Simulation summary

| compound | space group | system | functional | result | observed |
|---|---|---|---|---|---|
| tetragonal BiAsO4 | P-4m2 | - | DFT-PBE | D_calc 7.254 g cm⁻³; average distance from each atom to its closest neighbor 2.059 Å; lattice parameter along the a axis 3.645 Å; lattice constant c 5.995 Å; mean As-site bond distance (CN = 4) 1.996 Å | BiAsO4 (phase not stated): density 7.14 g/cm³ |
| orthorhombic Co3Cu3Al2 | Fmmm | - | DFT-PBEsol | D_calc 7.752 g cm⁻³; average distance from each atom to its closest neighbor 2.487 Å; lattice parameter along the a axis 7.019 Å; lattice parameter b 7.050 Å; lattice constant c 7.297 Å; mean Cu-site bond distance (CN = 12) 2.518 Å | - |
| cubic Eu2PtAu | Fm-3m | -1.2% equibiaxial strain in (001) | DFT-PBEsol | D_calc 12.78 g cm⁻³; average distance from each atom to its closest neighbor 3.086 Å; shortest Au–neighbor distance in the first coordination shell 3.086 Å; distance from gold to the furthest atom in its first coordination sphere 3.086 Å; strain along the (001) plane normal 1.422 % | - |
| cubic Cr2AgTe4 | Fd-3m | -0.5% equibiaxial strain in (001) | DFT-PBEsol | D_calc 6.713 g cm⁻³; average distance from each atom to its closest neighbor 2.680 Å; shortest Te–neighbor distance in the first coordination shell 2.678 Å; distance from tellurium to the furthest atom in its first coordination sphere 2.688 Å; strain along the (001) plane normal 0.656 % | - |
| orthorhombic CaTiAsBr | Pmm2 | - | DFT-PBEsol | D_calc 4.491 g cm⁻³; average distance from each atom to its closest neighbor 2.677 Å; lattice parameter along the a axis 4.172 Å; lattice parameter b 5.346 Å; lattice constant c 4.025 Å; mean Br-site bond distance (CN = 4) 2.707 Å | - |
| trigonal ordered Ba0.5Sr0.5In2Bi2 | P-3m1 | - | DFT-PBE | D_calc 6.554 g cm⁻³; average distance from each atom to its closest neighbor 3.060 Å; lattice parameter along the a axis 4.778 Å; lattice constant c 19.48 Å; mean Bi-site bond distance (CN = 3) 3.021 Å | - |
| orthorhombic ordered Ge0.5Si0.5O2 | C222_1 | - | DFT-PBE | D_calc 2.979 g cm⁻³; average distance from each atom to its closest neighbor 1.655 Å; lattice parameter along the a axis 7.181 Å; lattice parameter b 7.190 Å; lattice constant c 7.114 Å; mean Ge-site bond distance (CN = 4) 1.754 Å | - |
| Cu3Au-type Pt3Zn | - | - | DFT-PBEsol | D_calc 18.58 g cm⁻³; average distance from each atom to its closest neighbor 2.740 Å; lattice parameter along the a axis 3.874 Å; mean Zn-site bond distance (CN = 12) 2.740 Å | a = 3.893 Å (L1_2, below about 800 C) |
| orthorhombic BaCuO2 | Cmmm | - | DFT-r2SCAN | D_calc 6.324 g cm⁻³; average distance from each atom to its closest neighbor 2.152 Å; lattice parameter along the a axis 5.673 Å; lattice parameter b 11.59 Å; lattice constant c 3.718 Å; minimum nearest-neighbour distance for Cu 1.946 Å | - |
| rhombohedral RuCo | R-3m | - | DFT-r2SCAN | D_calc 10.66 g cm⁻³; average distance from each atom to its closest neighbor 2.585 Å; lattice parameter along the a axis 2.619 Å; lattice constant c 12.58 Å; mean Ru-site bond distance (CN = 12) 2.602 Å | - |
| orthorhombic Nb3Co2Ni2Si5 | Pmm2 | - | DFT-PBE | D_calc 6.141 g cm⁻³; average distance from each atom to its closest neighbor 2.392 Å; lattice parameter along the a axis 3.885 Å; lattice parameter b 3.975 Å; lattice constant c 11.46 Å; mean Nb-site bond distance (CN = 10) 2.677 Å | - |
| monoclinic ordered NbS1.5Se0.5 | Pm | - | PBE+D3(BJ) | D_calc 5.221 g cm⁻³; average distance from each atom to its closest neighbor 2.480 Å; lattice parameter along the a axis 5.772 Å; lattice parameter b 3.330 Å; lattice constant c 6.266 Å; conventional unit-cell parameter β 107.6 ° | - |
| tetragonal Fe3Co2Pt | P4/mmm | - | DFT-PBEsol | D_calc 11.30 g cm⁻³; average distance from each atom to its closest neighbor 2.456 Å; lattice parameter along the a axis 2.719 Å; lattice constant c 9.554 Å; mean Pt-site bond distance (CN = 14) 2.774 Å | - |
| cubic SiO2 | Fd-3m | uniaxially strained by -2.4% along [001] | DFT-PBE | D_calc 1.928 g cm⁻³; average distance from each atom to its closest neighbor 1.614 Å; shortest O–neighbor distance in the first coordination shell 1.614 Å; distance from oxygen to the furthest atom in its first coordination sphere 1.614 Å; average transverse strain 0.981 % | unstrained SiO2 (β-cristobalite (high), Fd-3m): density 2.2 g/cm³ (high-temperature phase) |
| tetragonal BaPbHfZrO6 | I-4 | - | DFT-r2SCAN | D_calc 8.236 g cm⁻³; average distance from each atom to its closest neighbor 2.213 Å; lattice parameter along the a axis 5.851 Å; lattice constant c 8.365 Å; mean Pb-site bond distance (CN = 4) 2.687 Å | - |
| orthorhombic NaLaSi4 | Pmmm | - | DFT-PBEsol | D_calc 3.664 g cm⁻³; average distance from each atom to its closest neighbor 2.605 Å; lattice parameter along the a axis 4.115 Å; lattice parameter b 4.390 Å; lattice constant c 6.879 Å; mean Na-site bond distance (CN = 14) 3.321 Å | - |
| Pb3Sn2ZnSe6 | P4mm | - | DFT-r2SCAN | D_calc 7.023 g cm⁻³; average distance from each atom to its closest neighbor 2.782 Å; lattice parameter along the a axis 4.285 Å; lattice constant c 18.00 Å; mean radius of the first coordination shell around the selenium site 2.986 Å | - |
| orthorhombic SbB3N4 | Imm2 | - | r2SCAN+D3(BJ) | D_calc 3.318 g cm⁻³; average distance from each atom to its closest neighbor 1.475 Å; lattice parameter along the a axis 2.623 Å; lattice parameter b 13.10 Å; lattice constant c 6.125 Å; mean Sb-site bond distance (CN = 3) 2.222 Å | - |
| β-Ga2O3 | C2/m | - | DFT-PBEsol | D_calc 5.884 g cm⁻³; average distance from each atom to its closest neighbor 1.868 Å; lattice parameter along the a axis 12.28 Å; lattice parameter b 3.050 Å; lattice constant c 5.813 Å; conventional unit-cell parameter β 103.7 ° | density 5.96 g/cm³ (β), a = 12.226, b = 3.039, c = 5.808 Å (295 K, powder X-ray diffraction, on the paper's own axes) |
| cubic perovskite PbZrO3 | - | - | DFT-PBEsol | D_calc 8.101 g cm⁻³; average distance from each atom to its closest neighbor 2.242 Å; lattice parameter along the a axis 4.141 Å; minimum nearest-neighbour distance for Pb 2.928 Å | density 7.9826 g/cm³ (cubic perovskite, 520 K, X-ray density from lattice constant), a = 4.161 Å (cubic perovskite, 520 K) |
| orthorhombic DyMnSi | Pnma | - | DFT-PBE | D_calc 7.677 g cm⁻³; average distance from each atom to its closest neighbor 2.573 Å; lattice parameter along the a axis 7.051 Å; lattice parameter b 4.196 Å; lattice constant c 7.180 Å; mean Mn-site bond distance (CN = 4) 2.497 Å | - |
| trigonal Al3P2As | P3m1 | - | DFT-r2SCAN | D_calc 2.830 g cm⁻³; average distance from each atom to its closest neighbor 2.385 Å; lattice parameter along the a axis 3.920 Å; lattice constant c 9.603 Å; mean Al-site bond distance (CN = 4) 2.401 Å | - |
| SbGe2BiSe5 | P3m1 | - | rev-vdW-DF2 | D_calc 6.197 g cm⁻³; average distance from each atom to its closest neighbor 2.772 Å; lattice parameter along the a axis 4.012 Å; lattice constant c 16.75 Å; mean Sb-site bond distance (CN = 6) 2.907 Å | - |
| rhombohedral ZrV4N5 | R-3m | - | DFT-PBE | D_calc 6.449 g cm⁻³; average distance from each atom to its closest neighbor 2.087 Å; lattice parameter along the a axis 2.996 Å; lattice constant c 36.29 Å; mean V-site bond distance (CN = 6) 2.081 Å | - |